vacancy-ordered double perovskite Rb$_{2}$SnBr$_{6}$ was studied in rev-vdW-DF2, where its atomic volume equals 33 Å3/atom. Within B3LYP, rutile FeF$_{2}$ (space group P4$_{2}$/mnm, #136) is found to have a ΔH$_{f}$ of -2.7 eV/atom. Experiment gives FeF2 (P42/mnm) a formation enthalpy of -715 kJ/mol (powder, 298.15 K, solid-electrolyte EMF at 897-1098 K). Within r2SCAN+rVV10, CeOs$_{4}$P$_{12}$ (space group Im$\bar{3}$, #204) is found to have a ΔH$_{f}$ of -0.7 eV/atom. Within PBE0, InTe-II (remark: the same as without the splitting, since it is a metal in PBE0) is found to have a highest Γ-point phonon frequency including LO-TO splitting of 79.5 cm^-1. K₃SmAs₂S₈ (space group C2/c, no. 15) (at the r2SCAN+rVV10 geometry) was studied in PBEsol-1/2 (remark: 4f levels left out), where its calculated energy band gap equals 2.5 eV. As measured, it has a band gap of 2.2 eV (UV/vis/NIR spectroscopy). olivine LiNiPO$_{4}$ was studied in PBE+U, where its ΔH$_{f}$ equals -2.3 eV/atom. Within RPBE, Y5Si3 (space group P63/mcm) is found to have a cell length a of 8.511 Å and a c lattice constant of 6.446 Å. Measurements on it find a = 8.429, c = 6.352 Å (Mn5Si3 type). Within revPBE, tarapacaite (K$_{2}$CrO$_{4}$) (remark: it relaxed far from the starting structure; without LO-TO splitting) is found to have a maximum zone-center phonon frequency (no LO-TO splitting) of 917 cm^-1. Within MS2, B$_{6}$O (space group R$\bar{3}$m, #166) is found to have an isotropic shear modulus of 223 GPa, an isotropic Young's modulus of 512 GPa, an isotropic transverse contraction ratio of 0.146, a C$_{11}$ of 623 GPa, a C$_{12}$ of 126 GPa and a C$_{13}$ of 50.7 GPa. In experiments on B6O (R-3m), the shear modulus is 206 GPa (polycrystal) and the Young's modulus is 484 GPa (polycrystal, 99% dense, pulse-echo ultrasound). orthorhombic ZnSb was studied in r2SCAN-L, where its atomic volume equals 24 Å3/atom. Experiment gives it a volume of 24.41 Å³/atom (diffraction). Cu$_{3}$SbSe$_{4}$ (space group I$\bar{4}$2m, #121) was studied in HSE06 hybrid DFT, where its C$_{33}$ equals 81.6 GPa, its C$_{44}$ equals 36.8 GPa and its C$_{66}$ equals 37.6 GPa. PbFeO(BO$_{3}$) (space group Pnma, #62) was studied in GGA-PBE (remark: in its own antiferromagnetic order), where its total magnetic moment per atom equals 0.0 μ_B/atom.